{"compound": "CuZn₂GaS₄", "space_group": "#121", "method": "r2SCANh", "static dielectric constant": 8}
{"compound": "AgInS₂", "space_group": "#115", "method": "AMSET without the carriers' screening of phonons (r2SCAN's bands fitted to HSE06's, with spin-orbit coupling)", "electron mobility at 600 K (AMSET) [cm² V⁻¹ s⁻¹]": 117, "peak n-type thermoelectric power factor S²σ at 600 K from AMSET [μW/(cm K²)]": 4.4, "n-type Seebeck coefficient S (10¹⁹ cm⁻³, 600 K, AMSET) [μV/K]": -175, "peak n-type ZT at 600 K with an assumed lattice thermal conductivity": 0.22, "μe (AMSET, 600 K, second-best axis) [cm² V⁻¹ s⁻¹]": 122, "inverse electron lifetime due to polar phonons in the impurity-free crystal at 600 K [per ps]": 74.5}
{"compound": "NiPd₂Te₂", "space_group": "#72", "method": "DFT (PBEsol)", "shear modulus G [GPa]": 32, "modulus of elasticity [GPa]": 88}
{"compound": "Sc₆AsSe₅", "space_group": "#12", "method": "DFT (r2SCAN)", "shear modulus G [GPa]": 48, "modulus of elasticity [GPa]": 121}
{"compound": "zinc-blende GaSb", "space_group": "F-43m", "method": "DFT (r2SCAN)", "λ (r2SCAN, 0.1 holes/atom)": 0.30, "Allen–Dynes log-average phonon frequency (0.1 holes/atom, r2SCAN) [meV]": 13.2, "superconducting critical temperature Tc at a hole doping of 0.1 per atom (anisotropic theory, r2SCAN) [K]": 0.0, "superconducting Tc at 0.1 holes/atom (r2SCAN) [K]": 0.0, "expt.": "GaSb (phase not stated): superconducting temperature = 4.24 K (annealed, metallic superconducting form)"}
{"compound": "MgTi₄N₅", "space_group": "#87", "method": "DFT (r2SCAN)", "E_form [eV atom⁻¹]": -1.8}
{"compound": "Fe₁₇O₁₈", "space_group": "#2", "method": "r2SCAN+U", "magnetization M [μB per atom]": 0.0}
{"compound": "AgZn₂InTe₄", "space_group": "#121", "system": "(110)-oriented surface", "method": "DFT (r2SCAN)", "surface energy per unit area [J/m²]": 0.3}
{"compound": "Ho2Ir2Si", "space_group": "Immm", "method": "DFT (r2SCAN)", "min. plasma freq. over all directions [eV]": 2.88, "largest principal plasma frequency [eV]": 6.34, "Drude plasma frequency for E ∥ a [eV]": 6.34, "ħω_p,b [eV]": 2.88, "ωp,c [eV]": 3.22, "root mean square Fermi velocity [10⁵ m/s]": 4.62}
{"compound": "La4P3Se", "space_group": "Cmmm", "method": "r2SCAN with the coupling to phonons", "electronic heat capacity coefficient calculated with r2SCAN, after any correction for spin-orbit interaction [mJ/(mol K²)]": 5.77}
{"compound": "Cu2Ga2TeS3", "space_group": "C2", "method": "DFT (r2SCAN)", "ρ_calc [g cm⁻³]": 4.95, "energy relative to the most stable decomposition products [meV atom⁻¹]": 42, "atomisation energy per atom [eV atom⁻¹]": 3.64}
{"compound": "ZrO2", "space_group": "Pca21", "method": "Boltzmann equation in r2SCAN", "off-diagonal fraction κOD/κL at 300 K (BTE, r2SCAN) [%]": 6.00, "κL anisotropy (max/min) at 300 K from the r²SCAN phonon BTE": 1.25, "minimum over directions of the r2SCAN lattice thermal conductivity (LTC) at 300 K [W/m·K]": 7.80, "mean relative phonon linewidth at 300 K (BTE, r2SCAN) [%]": 1.90, "κl,avg (300 K, phonon BTE, r2SCAN) [W/m·K]": 8.57, "expt.": "ZrO2 (phase not stated): thermal conductivity = 1.97 W/(m K)"}
{"compound": "P", "space_group": "#2", "method": "HSE06+D3", "E_form [eV atom⁻¹]": 0.3, "expt.": "P (red): formation enthalpy = -17.6 kJ/mol (298.15 K)"}
{"compound": "cinnabar-type HgSe", "method": "r2SCAN+rVV10", "E_form [eV atom⁻¹]": -0.3, "expt.": "HgSe (sphalerite, F-43m): formation enthalpy = -58.6 kJ/mol"}
{"compound": "La₄Pt₃Ag", "space_group": "#25", "method": "r2SCAN, with independent particles", "k (film, λ = 248 nm)": 2.12, "film refractive index at 248 nm": 1.84}
{"compound": "Hf₃AlC", "space_group": "#63", "method": "isotropic Eliashberg theory in r2SCAN", "isotropic Eliashberg Tc [K]": 0.2}
{"compound": "Ta2MnFe3", "space_group": "P63/mmc", "method": "DFT (r2SCAN)", "average volume per atom [Å³ per atom]": 14}
{"compound": "Ti₃Ru₄Si", "space_group": "#166", "system": "(10-11)-oriented surface", "method": "DFT (r2SCAN)", "vacuum work function [eV]": 4.1}
{"compound": "Dy4GaS2", "space_group": "Cmcm", "method": "DFT (r2SCAN)", "shear modulus G [GPa]": 41, "modulus of elasticity [GPa]": 104}
{"compound": "Pr₄O₄(PO₄)Cl", "space_group": "#31", "method": "r2SCAN+rVV10", "E_form [eV atom⁻¹]": -3.5}
{"compound": "VPd₆Al", "space_group": "#225", "method": "DFT (r2SCAN)", "maximum local magnetic moment [μ_B]": 1.66, "saturation magnetisation μ_0M_s [T]": 0.00, "magnitude of the spin polarisation P at the Fermi energy [%]": 0.00, "energetic preference for ferromagnetism over the lowest-lying alternative ordering [meV per magnetic atom]": -23}
{"compound": "Nb₂S₉", "space_group": "#2", "method": "r2SCAN+rVV10", "compression modulus [GPa]": 21}
{"compound": "Ga₂Ge₂O₇", "space_group": "#15", "method": "r2SCAN+rVV10", "ρ_calc [g cm⁻³]": 5.05, "energy relative to the most stable decomposition products [meV atom⁻¹]": 60, "atomisation energy per atom [eV atom⁻¹]": 5.06}
{"compound": "ordered Mg₀.₇₅Zn₀.₂₅Te", "space_group": "#215", "method": "r2SCAN+rVV10 with independent particles and G0W0's gap, where absorption reaches 1 per μm", "photon energy at α = 1 × 10⁴ cm⁻¹ [eV]": 3.51}
{"compound": "Ti₂WGa", "space_group": "#123", "method": "DFT (r2SCAN)", "E_form [eV atom⁻¹]": -0.3}
{"compound": "CoCrO₄", "space_group": "#63", "method": "DFT (r2SCAN)", "maximum local magnetic moment [μ_B]": 2.48, "saturation magnetisation μ_0M_s [T]": 0.00, "energetic preference for ferromagnetism over the lowest-lying alternative ordering [meV per magnetic atom]": -51}
{"compound": "CuAu-type In₀.₅Ga₀.₅As", "method": "HSEsol", "magnetization M [μB per atom]": 0.0}
{"compound": "AgIn₅Se₈", "space_group": "#111", "method": "derived from AMSET without the carriers' screening of phonons (r2SCAN's bands fitted to HSE06's, with spin-orbit coupling), and from the phonons' Boltzmann equation (r2SCAN+rVV10)", "dimensionless figure of merit at 600 K, optimised over electron concentration, with the phonon thermal conductivity scaled from 300 K": 0.23}
{"compound": "benitoite (BaTiSi₃O₉)", "method": "DFT (r2SCAN)", "average volume per atom [Å³ per atom]": 13, "expt.": "volume = 13.31 Å³/atom (diffraction)"}
{"compound": "CaCuGa₄", "space_group": "#63", "system": "(110)-oriented surface", "method": "DFT (r2SCAN)", "vacuum work function [eV]": 3.7}
{"compound": "Li₃Ag₆In", "space_group": "#11", "method": "DFT (r2SCAN)", "compression modulus [GPa]": 63}
{"compound": "CaSn5O11", "space_group": "Cmcm", "method": "DFT (r2SCAN)", "E_form [eV atom⁻¹]": -1.9}